Calculated properties

Compound  Space group  System  Method  Remark  Result  observed
PdSeO3  -  nanosheet  PBEsol  -  lattice constant a 3.906 Å; lattice constant b 6.448 Å; mean distance to the nearest neighbour 1.788 Å; height between the outermost atoms 3.952 Å; shortest distance from Pd to its first shell of neighbours 2.008 Å; longest distance from Pd to its first shell of neighbours 2.015 Å  -
GaB2N2As  P3m1  with the lattice vectors of GaB2N2P  PBEsol  -  mean distance to the nearest neighbour 1.737 Å; mean distance from the As site to its 4 nearest neighbours 1.949 Å  -
Gd3Pd4Bi8  Pbam  -  PBE+U  -  largest spin moment on one atom 6.970 μB  -
B2PN  -  sheet, +3% biaxial strain in its plane  WC  -  calculated smallest direct gap 2.018 eV  -
Ba3HfTi2O9  Pmm2  -0.8% isotropic strain within the (001) plane  PBE  -  calculated band gap 2.18 eV  -
PtCoB2  I-4m2  -  RPBE  -  density of states within about 0.2 eV of the Fermi level 0.291 states/eV per atom  -
LuNi4Sn  F-43m  +0.5% isotropic strain within the (001) plane  PBE  -  density of states within about 0.2 eV of the Fermi level 0.894 states/eV per atom; energy relative to the unstrained cell 0.322 meV/atom; mean in-plane stress, positive in tension 0.821 GPa  -
CuAu-ordered GaP0.5As0.5  -  (001) biaxial strain, ε∥ = +1.6%, ε⊥ = 0  HSE06@PBE  -  calculated smallest direct gap 1.269 eV  GaP0.5As0.5 (alloy, F-43m): smallest direct gap = 2.04 eV (polycrystal, 1e+17 carriers per cm³, 300 K, electroreflectance)
Ga3PAs2  Imm2  -  r2SCAN  -  volume 21.9 Å³ per atom  -
HMnO2  P21/c  +3% uniaxial strain along [100]  LDA  -  lattice constant a 5.189 Å; lattice constant b 4.685 Å; lattice constant c 5.030 Å; density 5.265 g/cm³; mean distance to the nearest neighbour 1.371 Å; shortest distance from O to its first shell of neighbours 1.160 Å  unstrained HMnO2 (manganite, P21/c): density = 4.33 g/cm³ (single crystal)
PtIrAlAs  Pmn21  -  MACE-MPA-0 (machine-learned potential)  -  lowest optical phonon at the zone centre (negative if imaginary) 58.15 cm⁻¹  -
Y2HfSiO7  Cm  -  PBEsol  -  mean distance from the Si site to its 4 nearest neighbours 1.659 Å  -
Cs3Mn2O2F7  C2/c  -  PBE+U  -  calculated gap between filled and empty bands at the mesh's k-points, which can be wider than the band gap (0 if under 0.1 eV) 1.15 eV  -
ZnTe  F-43m  +1.5% isotropic strain within the (110) plane  PBEsol  doubtful  static dielectric constant 11.8  unstrained ZnTe (sphalerite, F-43m): static permittivity = 9.67
Hf3SiO8  Immm  -0.75% isotropic strain within the (100) plane  LAK  -  volume 11.2 Å³ per atom  -
3C-SiC  F-43m  +3% uniaxial strain along [110], other dimensions held  HSE06@PBE  -  calculated smallest direct gap 5.425 eV  unstrained SiC (3C, F-43m): smallest direct gap = 6.0 eV (298 K)
Hg2Mn4Se5Te  P3m1  -  r2SCAN  -  formation energy -0.64 eV per atom  -
AlInNSb  Pmm2  -  r2SCAN  -  density of states within about 0.2 eV of the Fermi level 0.264 states/eV per atom; mean Fermi velocity 8.172 10⁵ m/s  -
Li3LaBi2  P-3m1  +2% isotropic strain within the (0001) plane  PET-OMat-S (machine-learned potential)  -  volume 25.4 Å³ per atom  unstrained Li3LaBi2 (P-3m1): volume = 24.06 Å³/atom (200 K, diffraction)
B2 TiRu  Pm-3m  -  PBE  -  elastic constant C44 87.70 GPa; Poisson's ratio (Hill average) 0.283; longitudinal speed of sound in a polycrystal 6.523 km/s; transverse speed of sound in a polycrystal 3.587 km/s; elastic Debye temperature 486.9 K  -
Pt3Ni3GeSi5  Pm  shear strain of +3.6% between the [010] and [001] directions  PBEsol  -  mean distance to the nearest neighbour 2.381 Å; shortest distance from Si to its first shell of neighbours 2.313 Å; longest distance from Si to its first shell of neighbours 3.091 Å  -
BaSnS2  P21/c  (010) biaxial strain, ε∥ = +3%, ε⊥ = 0  LDA  -  hole mass (harmonic mean over directions) 0.509 m_e; mean in-plane stress, positive in tension 2.659 GPa  -
wurtzite LiBr  P63mc  -  PBE+D3(BJ)  -  bulk modulus 22 GPa  LiBr (Fm-3m): bulk modulus = 23.8 GPa
β-Mg2P2O7  -  -  PBEsol  -  volume 10.7 Å³ per atom  volume = 10.69 Å³/atom (diffraction)